Computed values

Q: What does PET-OMat-S (machine-learned potential) give for FeNi9 in P-6m2?
A: The lowest optical phonon frequency at Γ (imaginary shown as negative) is 41.11 cm⁻¹.

Task: estimate the HSE result for Hf2ZrTiO8 in Pmm2.
Answer: theoretical minimum direct band gap 3.875 eV

Task: estimate the HSE06@PBE result for AgInI2 in I4/mcm (-1% biaxial strain parallel to (110)).
Answer: theoretical energy band gap 1.20 eV

Q: What does GGA-PBE give for GaAl3PAs3 in R3m (+1% biaxial strain in the (0001) plane)?
A: The volume per atom is 23.2 Å³/atom.

Experiment gives Ag (Fm-3m) a shear modulus of 30 GPa (fcc), a Young's modulus of 79 GPa (polycrystal, 291 K, worked, static or longitudinal vibrations), a Poisson's ratio of 0.37 (polycrystal, 295 K) and a longitudinal speed of sound of 3650 m/s (298 K).
Task: estimate the LDA result for Ag.
Answer: density of states within about 0.2 eV of the Fermi energy 0.270 states/eV per atom, ⟨v_F⟩ 14.01 10⁵ m/s, Voigt–Reuss–Hill shear modulus 39.32 GPa, Hill-averaged Young's modulus 107.5 GPa, Poisson's ratio (Voigt–Reuss–Hill average) 0.367 and longitudinal sound speed in the polycrystalline material 4.128 km s⁻¹

Task: estimate the GGA-PBEsol result for ordered In0.5Ga0.5Sb in P3m1 (ε_[0001] = -3%, uniaxial).
Answer: strain energy per atom 7.849 meV per atom and uniaxial stress (+ tensile, − compressive) -2.572 GPa

Q: What does LDA give for a sheet of HfZrSn2Se8?
A: The electron work function is 5.94 eV.

Task: estimate the SevenNet-l3i5 (machine-learned potential) result for Zr2PtCu in P4/mmm (remark: without LO-TO splitting).
Answer: highest phonon wavenumber at q = 0 (without LO–TO splitting) 218 cm⁻¹

Q: What does HSE06@PBE give for SnWO5 in I4mm?
A: The theoretical minimum direct band gap is 4.193 eV.

Q: What does r²SCAN give for YAlO3 in Pm-3m (at the lattice parameters of LaAlO3)?
A: The theoretical energy band gap is 3.29 eV.

Q: What does PET-OMat-S (machine-learned potential) give for Ca3PCl3 in Pm-3m?
A: The ΔE_f is -2.14 eV per atom.

Q: What does r²SCAN give for HfGe3O8 in Immm?
A: The mass per unit volume is 7.129 g/cm3, the average nearest-neighbor distance ⟨d_NN⟩ is 1.904 Å, the unit-cell parameter a is 5.949 Å, the unit-cell edge length b is 6.331 Å, the c is 6.485 Å and the mean distance d_avg of the 6 nearest atoms from the Ge site is 1.915 Å.

Task: estimate the GGA-PBEsol result for B4 MgS.
Answer: theoretical energy band gap 3.22 eV

Q: What does GGA-PBE give for In5AlN6 in Cm (remark: doubtful: the gap is so narrow that the bands may be crossed or inverted)?
A: The theoretical minimum direct band gap is 0.116 eV.

Task: estimate the GGA-PBE result for an isolated sheet of TiSn2S6.
Answer: theoretical energy band gap 0.59 eV

Task: estimate the GGA-PBEsol result for Sr2MnVO6 in Fm-3m (remark: doubtful).
Answer: magnetization M 0.20 μ_B/atom

Q: What does r²SCAN give for Mg2PBr in P-6m2?
A: The volume per atom is 24.3 Å³/atom.

Experimentally, unstrained MnO2 (pyrolusite, P42/mnm) has a density of 5.234 g/cm³ (X-ray).
Q: What does GGA-PBEsol give for MnO2 in Fd-3m (-2.25% biaxial strain parallel to (001))?
A: The mass per unit volume is 4.594 g/cm3, the average nearest-neighbor distance ⟨d_NN⟩ is 1.887 Å, the minimum first-shell distance around Mn is 1.887 Å, the longest Mn–neighbour distance in the first coordination sphere is 1.905 Å and the strain component in the direction normal to (001) is 1.994 %.

Q: What does MACE-MPA-0+D3(BJ) (machine-learned potential) give for ordered Ga0.5Al0.5P0.25Sb0.75 in Pm (+2.25% (001) biaxial strain, out-of-plane dimension fixed)?
A: The strain energy per atom is 11.69 meV per atom and the mean in-plane stress (negative in compression) is 2.971 GPa.

Task: estimate the r2SCAN+rVV10 result for ordered MoS0.75Te1.25 in Cm (ε_[010] = -2.4%, uniaxial).
Answer: longest Te–neighbour distance in the first coordination sphere 2.744 Å and mean transverse normal strain 0.493 %

Task: estimate the PBE+D3(BJ) result for W3S5Se in Cm (+3% biaxial strain in the (001) plane).
Answer: strain energy per atom 27.00 meV per atom and mean in-plane stress (negative in compression) 7.740 GPa

Task: estimate the LDA result for Ni5AuZn6 in Pmmm.
Answer: volume per atom 11.7 Å³/atom

Q: What does LDA give for Ga2NAs in Pm (on the lattice of Ga2NP)?
A: The density of states within about 0.4 eV of the Fermi energy is 0.083 states/eV per atom.

Task: estimate the GGA-PBEsol result for ordered ZnSe0.5Te0.5 in P3m1.
Answer: elastic modulus C13 32.65 GPa, elastic modulus C33 111.9 GPa and elastic modulus C44 20.98 GPa

Task: estimate the GGA-PBE result for HfNbGe2O8 in P-4m2 (at the lattice parameters of HfNbTi2O8).
Answer: density of states within about 0.4 eV of the Fermi energy 0.171 states/eV per atom

Task: estimate the SevenNet-l3i5+D3(BJ) (machine-learned potential) result for HfGeSi4N8 in Pm.
Answer: ΔE_f -1.04 eV per atom

Task: estimate the GGA-PBEsol result for Hg4SnSeTe4 in R3m (remark: doubtful).
Answer: density of states within about 0.2 eV of the Fermi energy 0.363 states/eV per atom

Task: estimate the PET-OMAD-S (machine-learned potential) result for Ag9Pd5 in P3m1.
Answer: volume per atom 15.8 Å³/atom

Task: estimate the PBE+D3(BJ) result for Bi4AsTe4I in C2/m.
Answer: minimum first-shell distance around I 3.259 Å and longest I–neighbour distance in the first coordination sphere 3.320 Å

Q: What does GGA-PBE give for PbSn in R-3m?
A: The volume per atom is 30.1 Å³/atom.

Q: What does r²SCAN give for Ti2ZrMoC4 in C2/m (+2.25% biaxial strain parallel to (001))?
A: The longest C–neighbour distance in the first coordination sphere is 2.308 Å and the strain component in the direction normal to (001) is -1.129 %.

Q: What does GW (G0W0@PBE) give for In2GaYN4 in Pm (+2% uniaxial strain along [001], other dimensions held)?
A: The theoretical energy band gap is 1.07 eV.